| Crystal | Space group | System | lab value | Theory | Remark | Result |
|---|---|---|---|---|---|---|
| SrMn2O4 | C2/c | uniaxial [100] strain of +0.5% | - | DFT (PBE) | doubtful | hole effective mass mh* harmonically averaged over directions 2.324 m_0 |
| xenotime-type scandium(III) phosphate | - | - | optical gap = 7.5 eV (powder, exciton peak in VUV luminescence excitation spectrum) | rSCAN | - | calculated band-gap energy 5.22 eV |
| TiMo2NiSi4 | Pm | - | - | DFT (PBE) | - | formation enthalpy -0.37 eV/atom |
| Ni4GeSi3 | Pm | -3% biaxial strain in the (001) plane, other dimensions held | - | MACE-MPA-0 (machine-learned potential) | - | E_strain 28.67 meV per atom; ⟨σ∥⟩ (tension positive) -13.39 GPa |
| Cr2OF5 | C2 | - | - | PBE+U | - | a-axis length 8.785 Å; b-axis length 5.027 Å; unit-cell parameter c 9.408 Å; angle β between the conventional lattice vectors a and c 108.9 deg |
| Fe3SnGe | R3m | -2.25% (0001) biaxial strain, out-of-plane dimension fixed | - | MACE-MPA-0 (machine-learned potential) | - | E_strain 13.64 meV per atom; ⟨σ∥⟩ (tension positive) -7.025 GPa |
| MoSeTe | - | sheet, +1.5% biaxial strain in its plane | - | Stillinger-Weber (force field) | without LO-TO splitting | ω_max(Γ) 379 cm^-1 |
| TiTa2Al9 | Fmmm | - | - | PET-OMat-S (machine-learned potential) | - | lowest q = 0 optical phonon frequency ν_opt (minus sign if imaginary) 82.09 cm^-1 |
| LaScAl2O6 | Imm2 | +4.5% biaxial strain in the (010) plane | - | DFT (PBEsol) | - | longest Sc bond length in the first coordination shell 2.289 Å; strain along the (010) plane normal -3.091 % |
| Li2PbO2 | C2/c | - | - | r2SCAN meta-GGA | - | volume 14.3 Å^3/atom |
| Cs2CdSe2O6 | R-3m | - | - | r2SCAN meta-GGA | doubtful | hole effective mass mh* harmonically averaged over directions 6.453 m_0 |
| Zr2PtNiSi4 | Pm | ε_biax = -2% in the (001) plane | - | r2SCAN meta-GGA | - | calculated band-gap energy 0.00 eV |
| CsFeS2 | Immm | uniaxial [010] strain of +1% | - | DFT (PBE) | doubtful: it relaxed to a cell whose proportions differ from the given one's by over 8% | effective mass of electrons 3.20 m_0 |
| ZrTiNb2N4 | R3m | ε_biax = +1% in the (0001) plane | - | r2SCAN meta-GGA | - | a-axis length 3.156 Å; unit-cell parameter c 30.27 Å; density 7.267 g cm⁻³; mean nearest-neighbour (NN) spacing 2.197 Å; shortest center-to-vertex distance in the Zr coordination polyhedron 2.247 Å; longest Zr bond length in the first coordination shell 2.268 Å |
| NbWIr2O8 | Pm | - | - | MACE-MPA-0 (machine-learned potential) | doubtful: it relaxed to a cell whose proportions differ from the given one's by over 8% | lowest q = 0 optical phonon frequency ν_opt (minus sign if imaginary) -110.9 cm^-1 |
| PbSnZnTe3 | P3m1 | - | - | DFT-LDA | doubtful: it includes the strain energy of another functional's geometry | formation enthalpy -0.21 eV/atom |